DFT results

[PET-MAD-S 1.6 (machine-learned potential)] W3Ti3Sb2 in R32, No. 155 (remark: without LO-TO splitting): top zone-centre optical mode = 297 cm-1
[SevenNet-0+D3(BJ) (machine-learned potential)] Cd2SSe in R3m, No. 160 (remark: without LO-TO splitting): top zone-centre optical mode = 258 cm-1
[SevenNet-l3i5 (machine-learned potential)] Au2SrAs2 in P4/nmm, No. 129 (remark: without LO-TO splitting): top zone-centre optical mode = 184 cm-1
[PBEsol] MnFePtAl in F-43m (remark: without LO-TO splitting): top zone-centre optical mode = 321 cm-1
[PBEsol] Ga2InLuO6 in P-3m1, No. 164, -3% isotropic strain within the (0001) plane (remark: without LO-TO splitting): top zone-centre optical mode = 672 cm-1
[SevenNet-0 (machine-learned potential)] SnMo3 in P63/mmc, No. 194 (remark: without LO-TO splitting): top zone-centre optical mode = 202 cm-1
[SevenNet-l3i5+D3(BJ) (machine-learned potential)] CdSrAsCl in Pmm2, No. 25 (remark: doubtful; without LO-TO splitting): top zone-centre optical mode = 191 cm-1
[GFN1-xTB (tight binding)] SiGe in P63mc, -1.5% biaxial strain in the (0001) plane (remark: without LO-TO splitting): top zone-centre optical mode = 461 cm-1; vs experiment: Si0.5Ge0.5 (diamond-type random alloy, Fd-3m): highest zone-centre phonon 490 cm⁻¹ (film, 300 K, Raman scattering)
[PET-OMAD-S (machine-learned potential)] Al4P3As in Amm2, No. 38 (remark: without LO-TO splitting): top zone-centre optical mode = 423 cm-1
[GFN1-xTB (tight binding)] boron nitride, two-dimensional crystal, in-plane strain: +0.75%, biaxial (remark: without LO-TO splitting): top zone-centre optical mode = 1210 cm-1
[rigid-ion Morse (force field)] Ti3SrBa2O9 in Cmmm, No. 65 (remark: without LO-TO splitting): top zone-centre optical mode = 694 cm-1
[MACE-MPA-0 (machine-learned potential)] LiBSe2 in R3m, No. 160 (remark: without LO-TO splitting): top zone-centre optical mode = 664 cm-1
[PET-MAD-S 1.6 (machine-learned potential)] PbTlMg10 in C2, No. 5 (remark: without LO-TO splitting): top zone-centre optical mode = 246 cm-1
[r²SCAN+D3(BJ)] B2NP in P-6m2, No. 187 (remark: without LO-TO splitting): top zone-centre optical mode = 1367 cm-1
[PBE] PdPtSi in F-43m, No. 216 (remark: without LO-TO splitting): top zone-centre optical mode = 313 cm-1
[PBE] L12 PtFe3 in Pm-3m (remark: without LO-TO splitting): top zone-centre optical mode = 271 cm-1
[EAM (force field)] AlCuAg2 in P4/mmm, No. 123, under an applied pressure of 4 GPa (remark: without LO-TO splitting): top zone-centre optical mode = 288 cm-1
[SevenNet-l3i5 (machine-learned potential)] GaPbCu6 in Pmm2, No. 25 (remark: without LO-TO splitting): top zone-centre optical mode = 228 cm-1
[spline MEAM (force field)] R8 Si in R-3, -0.5% biaxial strain in the (0001) plane (remark: doubtful: this method may have relaxed the cell to another structure than the given one; without LO-TO splitting): top zone-centre optical mode = 588 cm-1; vs experiment: unstrained Si (Fd-3m): highest zone-centre phonon 520 cm⁻¹ (Raman scattering)
[PET-OMAD-S (machine-learned potential)] palladium ditelluride in P-3m1, No. 164, +2.25% shear, axes [1-100] and [0001] (remark: without LO-TO splitting): top zone-centre optical mode = 181 cm-1
[LDA] CuPbO2 in P4mm, No. 99 (remark: without LO-TO splitting): top zone-centre optical mode = 547 cm-1
[PET-MAD-S 1.6 (machine-learned potential)] Cu4InGe in P-6m2 (remark: without LO-TO splitting): top zone-centre optical mode = 233 cm-1
[SevenNet-l3i5 (machine-learned potential)] MoW2N3 in P-6m2, No. 187 (remark: without LO-TO splitting): top zone-centre optical mode = 580 cm-1
[EAM (force field)] Ni3Pt2Co3 in P-4m2, No. 115 (remark: without LO-TO splitting): top zone-centre optical mode = 283 cm-1